WNb₄C₅ [R-3m]
functional: r2SCAN+rVV10
DOS within ~0.2 eV of E_F: 0.395 states/eV per atom

TaNbCN [P3m1], (0001) in-plane biaxial strain of -0.5%
functional: GGA-PBE
DOS within ~0.2 eV of E_F: 0.398 states/eV per atom
Fermi-surface average of v_F: 4.530 10⁵ m/s
strain energy per atom: 1.283 meV atom⁻¹
⟨σ_∥⟩ (tension positive): -3.525 GPa

YCd3 [Fm-3m], at 4 GPa
functional: optB88-vdW
wavenumber of the lowest-lying optical phonon at the Brillouin zone centre (negative if imaginary): 109.8 1/cm

CuPt-ordered InP₀.₅As₀.₅, ε_[0001] = -1%, uniaxial
functional: r²SCAN
volume: 27 A^3/atom

Li₂DyCo [P-43m]
functional: GGA-PBE
formation energy from the elements: 0.1 eV/atom

Fe3Co6InAl2 [Immm], -3.6% biaxial strain in the (001) plane, other dimensions held
functional: GGA-PBEsol
remark: doubtful
strain energy per atom: 52.02 meV atom⁻¹

Sr₂CaTi₃O₉ [P4/mmm], at p = 6 GPa
functional: LAK
remark: doubtful
hole effective mass m_h* harmonically averaged over directions: 1.146 m_e

hexagonal-diamond germanium [P6₃/mmc], (0001) in-plane biaxial strain of +2.4%
functional: SevenNet-l3i5 (machine-learned potential)
volume: 25 A^3/atom
measured: unstrained Ge (Fd-3m): volume = 22.63 Å³/atom (298 K, diffraction)

MnFeGe2 [P21], -1.6% uniaxial strain along [100]
functional: GGA-PBE
longest Mn–X distance (X = first-shell neighbor): 2.904 angstrom
average strain perpendicular to the loading direction: 0.417 %

AgCuAl2 [P2/m], -1.2% biaxial strain in the (001) plane
functional: rev-vdW-DF2
total density of states (TDOS) at E_F: 0.322 states/eV per atom
Fermi-surface average of v_F: 9.224 10⁵ m/s
strain energy per atom: 1.787 meV atom⁻¹
⟨σ_∥⟩ (tension positive): -1.480 GPa

ordered PbS₀.₂₅Se₀.₂₅Te₀.₅ [Pmm2]
functional: GFN1-xTB (tight binding)
wavenumber of the lowest-lying optical phonon at the Brillouin zone centre (negative if imaginary): -155.9 1/cm

AlBCTe [P3m1]
functional: DFT-LDA
volume: 14 A^3/atom

ordered W₀.₅Mo₀.₅Se₂, free-standing 2D crystal
functional: HSE
conduction band minimum below the vacuum level: 3.5 eV

MoTe2, sheet
functional: GGA-PBEsol
E_vac − E_VBM: 4.9 eV

L12 PdCu₃
functional: EAM (force field)
volume: 13 A^3/atom
measured: volume = 12.56 Å³/atom (diffraction)

ZrCoNiSi₂ [I-4m2]
functional: SevenNet-0 (machine-learned potential)
volume: 14 A^3/atom